First-principles data

Q: What does DFT (r2SCAN) give for the Sc-Ti-Ga-Co compound Sc$_{3}$TiGa$_{2}$Co$_{6}$ in Immm?
A: The a is 4.192 Å, the lattice parameter b is 6.003 Å and the c-axis length is 12.60 Å.

When Mg2BN2Br (C2/c) is measured, a = 9.151, b = 6.621, c = 6.476 Å (powder diffraction, on the paper's own axes). When Mg2BN2Br (monoclinic) at ambient pressure is measured, the density is 3.004 g/cm³ (powder, X-ray density).
Q: What does DFT (r2SCAN) give for Mg$_{2}$BN$_{2}$Br in C2/c (under 4 GPa)?
A: The a is 9.086 Å, the lattice parameter b is 6.572 Å, the c-axis length is 6.279 Å, the density is 3.171 g/cm3, the average nearest-neighbor distance is 1.787 Å and the shortest center-to-vertex distance in the B coordination polyhedron is 1.329 Å.

Task: estimate the r2SCAN+rVV10 result for TiMoS$_{3}$Te in P3m1.
Answer: a 3.350 Å, c-axis length 12.53 Å, density 5.015 g/cm3 and average nearest-neighbor distance 2.477 Å

Q: What does DFT (r2SCAN) give for GaAl$_{4}$PAs$_{4}$ in Imm2 (under 6 GPa)?
A: The a is 3.898 Å, the lattice parameter b is 19.48 Å, the c-axis length is 5.506 Å, the density is 4.037 g/cm3, the average nearest-neighbor distance is 2.370 Å and the shortest center-to-vertex distance in the Ga coordination polyhedron is 2.344 Å.

Task: estimate the DFT (r2SCAN) result for Ta$_{2}$CN in P3m1 (biaxial ε$_{∥}$ = -2%, (0001) plane).
Answer: a 3.186 Å, c-axis length 5.992 Å, density 12.23 g/cm3, average nearest-neighbor distance 2.034 Å, shortest center-to-vertex distance in the N coordination polyhedron 2.028 Å and first-shell N bond distance (max.) 2.091 Å

Task: estimate the DFT-PBEsol result for strontium tin sulfide (SrSnS$_{2}$) in P2$_{1}$/m.
Answer: a 4.202 Å, lattice parameter b 4.143 Å, c-axis length 11.77 Å, density 4.384 g/cm3, average nearest-neighbor distance 2.830 Å and lattice parameter β (conventional cell) 90.61 deg

Task: estimate the DFT (r2SCAN) result for the Ca-Rh-Ni compound Ca$_{2}$Rh$_{3}$Ni in R$\bar{3}$m.
Answer: a 5.308 Å, c-axis length 12.47 Å, density 7.329 g/cm3, average nearest-neighbor distance 2.725 Å, shortest center-to-vertex distance in the Rh coordination polyhedron 2.582 Å and first-shell Rh bond distance (max.) 2.654 Å

Measurements on Ba2In2O5 (Ima2) find a = 16.754, b = 6.105, c = 5.973 Å (diffraction, on the paper's own axes).
Q: What does DFT (r2SCAN) give for brownmillerite barium indate (biaxial ε$_{∥}$ = +1%, (001) plane)?
A: The a is 16.87 Å, the lattice parameter b is 6.197 Å, the c-axis length is 5.934 Å, the density is 6.254 g/cm3, the average nearest-neighbor distance is 2.223 Å and the shortest center-to-vertex distance in the In coordination polyhedron is 2.053 Å.

Q: What does DFT (r2SCAN) give for magnesium mercury zinc selenide (MgHgZn$_{2}$Se$_{4}$) in I$\bar{4}$2m?
A: The a is 5.819 Å, the c-axis length is 11.89 Å, the density is 5.541 g/cm3, the average nearest-neighbor distance is 2.505 Å and the average distance d$_{avg}$ from Se to the 4 nearest atoms is 2.540 Å.

Task: estimate the DFT (r2SCAN) result for MgZn$_{2}$S$_{2}$Te in Imm2 (ε_[100] = -2.4%, uniaxial).
Answer: a 3.936 Å, lattice parameter b 4.081 Å, c-axis length 17.37 Å, density 4.127 g/cm3, average nearest-neighbor distance 2.418 Å and shortest center-to-vertex distance in the S coordination polyhedron 2.365 Å

Task: estimate the DFT (r2SCAN) result for ScGaAl2N4 in Pm.
Answer: a 5.079 Å, lattice parameter b 3.223 Å, c-axis length 5.665 Å, density 4.023 g/cm3, average nearest-neighbor distance 1.912 Å and lattice parameter β (conventional cell) 90.13 deg

Q: What does DFT (r2SCAN) give for the Ca-Pt-Ag compound Ca$_{6}$PtAg in Amm2?
A: The a is 9.562 Å, the lattice parameter b is 4.168 Å, the c-axis length is 13.02 Å, the density is 3.478 g/cm3 and the average nearest-neighbor distance is 3.056 Å.